DFT results

In the lab, SiO2 (P3221) shows a bulk modulus of 38 GPa (α-quartz). We ran PBEsol on quartz (SiO₂) [P3₂21] and found that its bulk modulus is 30 GPa.
We ran r2SCAN on Al1 N1 Ta1 [P4/nmm] (remark: doubtful: it includes the strain energy of another functional's geometry) and found that its formation energy is -0.68 eV/atom.
We ran PBE+D4 on Al2 S1 Se1 [R3m] (+2.4% isotropic strain within the (0001) plane) and found that its hole mass (harmonic mean over directions) is 0.443 m_e, its energy relative to the unstrained cell is 9.853 meV/atom and its mean in-plane stress, positive in tension is 2.783 GPa.
We ran WC on delta′-Ti₂N (-0.8% isotropic strain within the (001) plane) and found that its density of states within about 0.2 eV of the Fermi level is 0.401 states/eV per atom.
When a sheet of In2TeSe (+1% biaxial strain in its plane) is calculated with HSE06@PBE (remark: doubtful), the electron affinity is 4.24 eV.
We ran LDA on Cd1 Cs2 O6 S1 Se1 [R-3m] (ordered, space group R-3m, 0% unlike pairs) (remark: doubtful: it includes the strain energy of another functional's geometry) and found that its formation energy is -1.57 eV/atom.
Measurements on YNi (Pnma) find a = 7.12 Å (single crystal, single-crystal rotation and Weissenberg X-ray photographs, on the paper's own axes). We ran PBEsol on FeB-type YNi [Pnma] (+0.8% isotropic strain within the (001) plane) and found that its lattice constant a is 7.090 Å, its lattice constant b is 4.107 Å, its lattice constant c is 5.340 Å, its density is 6.305 g/cm³, its mean distance to the nearest neighbour is 2.650 Å and its shortest distance from Y to its first shell of neighbours is 2.814 Å.
We ran PBE on ScCd4 [I4/m] (-3% uniaxial strain along [001]) (remark: doubtful: it includes the strain energy of another functional's geometry) and found that its energy relative to the unstrained cell is 9.109 meV/atom.
We ran LDA on As2 Cu1 Ga1 Rb1 [P-4m2] and found that its volume is 24.9 Å³/atom.
We ran PBE on Hf1 O3 Sr1 [Pm-3m] (in the unit cell of SrMoO₃) (remark: doubtful) and found that its bulk modulus is 265 GPa.
Measurements on O4 Si1 Zr1 (I41/amd) find a volume of 10.97 Å³/atom (diffraction). We ran r2SCAN on O4 Si1 Zr1 [F-43m] and found that its volume is 23.3 Å³/atom.
We ran PBE on CuSiP2 [I-42d] and found that its formation energy is -0.14 eV/atom.
Measurements on unstrained GaAs (F-43m) find a highest zone-centre phonon of 269.1 cm⁻¹ (polycrystal, 295 K, micro-Raman). We ran bond-order (force field) on ZB GaAs (+1% uniaxial strain parallel to [110]) (remark: without LO-TO splitting) and found that its highest zone-center phonon frequency is 304 cm-1.
We ran rSCAN on Ir6 Nb1 W1 [P-6m2] (-1% uniaxial strain parallel to [0001]) and found that its density of states within about 0.2 eV of the Fermi level is 0.420 states/eV per atom.
When cubic BAs [F-43m] is calculated with revTPSS, the formation energy is -0.01 eV/atom.
We ran LDA on Al2 As5 In2 Sb1 [R3m] (remark: doubtful: it includes the strain energy of another functional's geometry) and found that its formation energy is -0.12 eV/atom.
When a sheet of MoS2 is calculated with rSCAN, the work function is 6.06 eV.
When As1 Mg1 Na1 (P4/nmm) is measured, the volume is 23.18 Å³/atom (diffraction). We ran SevenNet-0 (machine-learned potential) on As1 Mg1 Na1 [P4/nmm] and found that its volume is 23.4 Å³/atom.
We ran PBEsol on S1 Sn1 [Pnma] (+2% [001] uniaxial strain, lateral dimensions fixed) and found that its lowest optical phonon at the zone centre (negative if imaginary) is 39.10 cm⁻¹.
We ran vdW-DF2 on Ir1 Ru3 [Pmm2] and found that its density of states within about 0.2 eV of the Fermi level is 1.013 states/eV per atom.
When Ga2 In1 O6 Sc1 [R3] (+1.5% isotropic strain within the (0001) plane) is calculated with PBE, the hole mass (harmonic mean over directions) is 2.012 m_e.
When As3 P1 Pb2 Zn2 [R3m] is calculated with PBEsol, the calculated band gap is 0.00 eV.
When Hf1 P2 Zn1 [R3m] is calculated with PBE, the elastic constant C13 is 42.09 GPa, the elastic constant C33 is 95.54 GPa, the elastic constant C44 is 7.44 GPa, the Poisson's ratio (Hill average) is 0.387, the longitudinal speed of sound in a polycrystal is 3.885 km/s and the transverse speed of sound in a polycrystal is 1.669 km/s.
We ran PBE on Ga3 N1 P2 [Cc] (-1.6% uniaxial strain parallel to [010]) and found that its volume is 17.2 Å³/atom.
When InScZnO4 [R3m] is calculated with SevenNet-l3i5 (machine-learned potential), the lowest optical phonon at the zone centre (negative if imaginary) is 78.63 cm⁻¹.
We ran r2SCAN on Bi5 Pb1 [P-62m] (pressure: 6 GPa) (remark: doubtful) and found that its density of states within about 0.2 eV of the Fermi level is 0.506 states/eV per atom.
When Ga1 In1 P1 Sb1 [Pmm2] (-2.4% isotropic strain within the (001) plane) is calculated with LDA, the energy relative to the unstrained cell is 8.935 meV/atom and the mean in-plane stress, positive in tension is -2.353 GPa.
When Mo1 Re1 Te4 [P-6m2] is calculated with PET-OMat-S (machine-learned potential) (remark: doubtful: it includes the strain energy of another functional's geometry), the formation energy is -0.03 eV/atom.
When Li2MnGeO5 [P4/nmm] is calculated with PBE+U, the formation energy is -2.08 eV/atom.
We ran PBEsol on Ba2 O6 Pb1 Zr1 [Fm-3m] (+1% isotropic strain within the (111) plane) and found that its static dielectric constant is 55.6.
We ran LDA on Al4 S1 Se2 Te1 [R3m] and found that its elastic constant C13 is 10.79 GPa, its elastic constant C33 is 33.49 GPa, its elastic constant C44 is 9.39 GPa and its Poisson's ratio (Hill average) is 0.244.
When Cu1 Li1 Na2 Te2 [P-6m2] is calculated with PBEsol, the mean electron effective mass is 0.09 m_e.